TaWSi4 [Cmmm], (010) facet, 15.9 Å film; GGA-PBE; work function: 4.35 eV
MoCrC2 [P-3m1], (10-10) facet, 4.9 Å film; PBE+D2 (remark: doubtful); work function: 4.55 eV
dhcp Co [P63/mmc], (0001) facet, 4.0 Å film; AM05; work function: 4.77 eV [experiment: Co (hcp, P63/mmc): work function = 5.1 eV ((0001) face, 300 K, photoemission)]
rock salt ScC, (001) facet, 13.9 Å film; rVV10; work function: 4.55 eV
hexagonal close-packed K, (0001) facet, 3.9 Å film; PBE+D3(BJ) (remark: doubtful: the k-mesh, or the interpolation on it, may be too coarse); work function: 2.51 eV [experiment: K (bcc, Im-3m): work function = 2.24 eV]
RuNiSi [P-62m], (10-10) facet, 11.5 Å film; r2SCAN meta-GGA; work function: 4.94 eV
Ir2Pd [I4/mmm], (100) facet, 4.1 Å film; GGA-PBEsol; work function: 5.02 eV
MgFeClI2Br, ultrathin sheet; GGA-PBE (remark: doubtful: the run may have ended in a false, metastable or unconverged electronic or spin state); work function: 4.96 eV
Nb2W3 [Fmmm], (010) facet, 6.8 Å film; GGA-PBEsol; work function: 4.83 eV
Ga2SbAs [P4mm], ultrathin sheet, 1 layer; PBEsol+D3 (remark: doubtful); work function: 4.56 eV
CGeSi4 [Imm2], (100) facet, 7.2 Å film; GGA-PBE; work function: 4.70 eV
rock salt SnSe [Fm-3m], (110) facet, 6.3 Å film; GGA-PBE; work function: 4.05 eV [experiment: SnSe (Pnma): work function = 3.9 eV]